Formula & Symmetry & Case & experiment & Theory & V/N [Å³/atom] \\
\hline
SnSiO4 & C2 & +0.5% uniaxial strain along [010] & - & PBE & 18.5 \\
tetragonal EuPd$_2$Sn$_2$ & No. 129 & - & - & PBEsol & 22.0 \\
orthorhombic AsCoNiP & No. 25 & - & - & PBEsol & 12.7 \\
orthorhombic CsHgSe$_3$Y & No. 63 & +2% biaxial strain in the (001) plane & unstrained CsHgSe3Y (Cmcm): volume 30.65 Å³/atom (153 K, diffraction) & r2SCAN & 33.1 \\